compound & space group & case & functional & remark & result & experimental value \\
\hline
InNiSb & F$\bar{4}$3m & - & SevenNet-0 (machine-learned potential) & - & bulk modulus 87 GPa & - \\
Pd$_{5}$S & C2/m & - & DFT (r2SCAN) & - & lowest optical phonon at the zone centre (negative if imaginary) -123.6 cm⁻¹ & - \\
C$_{7}$H$_{3}$ClN$_{2}$O$_{2}$ & P$\bar{1}$ & uniaxial strain ε = +1.6% along [010] & r2SCAN+D3(BJ) & - & volume 12 Å³ per atom & unstrained C7H3ClN2O2 (P-1): volume = 12.91 Å³/atom (294 K, diffraction) \\
CrPt$_{5}$ & Pm & - & vdW-DF-C09 & - & theoretical band gap 0.0 eV & - \\
Rb6OSe2 & P-3m1 & - & DFT (r2SCAN) & - & electron effective mass 0.32 electron masses & - \\
ScSnN$_{2}$ & P4/mmm & - & DFT (PBEsol) & - & elastic Debye temperature 522.4 K & - \\
Pb$_{5}$HgS$_{4}$Se$_{2}$ & P$\bar{6}$m2 & - & SevenNet-0 (machine-learned potential) & - & volume 34 Å³ per atom & - \\
Ta$_{8}$Nb$_{3}$ & C2/m & under biaxial strain of -3% in the (001) plane, other dimensions fixed & DFT (r2SCAN) & - & mean distance to the nearest neighbour 2.782 Å; shortest distance from Nb to its first shell of neighbours 2.773 Å; longest distance from Nb to its first shell of neighbours 2.850 Å & - \\
MgZn$_{2}$Cl$_{6}$ & C2/m & - & hybrid DFT (HSE06) & - & electron effective mass 0.42 electron masses & - \\
Si (silicon) & C2/m & +1.2% equibiaxial strain in (010) & DFT (PBEsol) & - & lowest optical phonon at the zone centre (negative if imaginary) 75.50 cm⁻¹ & - \\
TiNi$_{5}$ & F$\bar{4}$3m & - & AM05 & doubtful: it includes the strain energy of another functional's geometry & formation energy -0.2 eV per atom & - \\
SrZrPI & R3m & - & DFT (r2SCAN) & - & theoretical band gap 0.0 eV & - \\
beta-mercury sulfide & F$\bar{4}$3m & - & AM05 & - & formation energy -0.3 eV per atom & formation enthalpy = -54 kJ/mol (black, cubic, 298 K) \\
CoPd2Zn & P4mm & +1.5% biaxial strain in the (001) plane, other dimensions held & DFT (PBEsol) & - & density of states within about 0.2 eV of the Fermi level 0.812 states/eV per atom; mean Fermi velocity 3.007 10⁵ m/s; spin polarisation near the Fermi level -52.81 %; largest spin moment on one atom 1.636 μB; magnetocrystalline anisotropy (positive for an easy axis) 0.107 meV/atom; magnetocrystalline anisotropy per volume (positive for an easy axis) 1.266 MJ/m³ & - \\
Cu$_{4}$ScInAl$_{2}$S$_{4}$Se$_{4}$ & C2 & +1% equibiaxial strain in (100) & DFT (r2SCAN) & - & volume 21 Å³ per atom & - \\
Co4Al3Si & R3 & - & DFT (r2SCAN) & - & volume 11 Å³ per atom & - \\
IrCuAl$_{2}$ & Cmme & at 6 gigapascals & HSE12s+SOC & - & theoretical band gap 0.0 eV & - \\
CoSn$_{2}$ (cobalt distannide) & I4/mcm & uniaxial strain ε = +1% along [100] & DFT (LDA) & - & density of states within about 0.2 eV of the Fermi level 0.531 states/eV per atom & - \\
CsVN$_{2}$ & Fd$\bar{3}$m & uniaxial strain ε = -1% along [110] & hybrid DFT (HSE06) & - & theoretical smallest direct gap 1.260 eV; energy relative to the unstrained cell 0.824 meV/atom; uniaxial stress, positive in tension -1.430 GPa & - \\
Dy$_{4}$SiSe$_{3}$ & I4/mmm & - & PET-OMat-S (machine-learned potential) & - & bulk modulus 74 GPa & - \\
Pu$_{2}$InGe & P4/mmm & - & PET-OMat-S (machine-learned potential) & not the ground state & volume 24 Å³ per atom & - \\
Zr4Co7Ge6 & Im-3m & - & WC & - & density of states within about 0.4 eV of the Fermi level 0.565 states/eV per atom & - \\
BaCaPd$_{2}$Si$_{2}$ & P4mm & - & MACE-MPA-0 (machine-learned potential) & - & shear modulus (Hill average) 19.42 GPa; Young's modulus (Hill average) 48.73 GPa; elastic constant C11 97.93 GPa; elastic constant C12 7.33 GPa; elastic constant C13 25.72 GPa; elastic constant C33 28.57 GPa & - \\
MgSnN$_{2}$ (magnesium tin nitride) & R$\bar{3}$m & - & DFT (PBEsol) & - & bulk modulus 168 GPa & - \\
Ir$_{7}$In & Fm$\bar{3}$m & - & r2SCAN+rVV10 & doubtful: it includes the strain energy of another functional's geometry & formation energy 0.0 eV per atom & - \\
NiRu6Al & P4/mmm & - & DFT (PBEsol) & - & elastic constant C33 407.7 GPa; elastic constant C44 157.9 GPa; Poisson's ratio (Hill average) 0.311; longitudinal speed of sound in a polycrystal 6.447 km/s; transverse speed of sound in a polycrystal 3.379 km/s; elastic Debye temperature 477.4 K & - \\
Mn$_{3}$NP & Cmcm & NSP calculation & hybrid DFT (HSE06) & - & volume 10 Å³ per atom & - \\
La2NiAlO6 & R-3 & no spin & hybrid DFT (HSE06) & - & density of states within about 0.4 eV of the Fermi level 0.283 states/eV per atom & - \\
Hg$_{2}$Al$_{3}$GaTe$_{8}$ & C2 & - & hybrid DFT (HSE06) & - & theoretical smallest direct gap 1.876 eV & - \\
Ca$_{3}$Fe$_{2}$O$_{5}$Br$_{2}$ & I4/mmm & -3% equibiaxial strain in (001) & HSE06+D3(BJ) & - & magnetic moment 0.8 μB per atom & - \\
Sn3SeTe2 & P-3m1 & +0.5% uniaxial strain along [0001] & AM05 & - & theoretical band gap 0.0 eV & - \\
C$_{4}$H$_{5}$BrClN$_{3}$ & P$\bar{1}$ & at 1 gigapascals & HISS & doubtful & hole mass (harmonic mean over directions) 1.343 m_e & - \\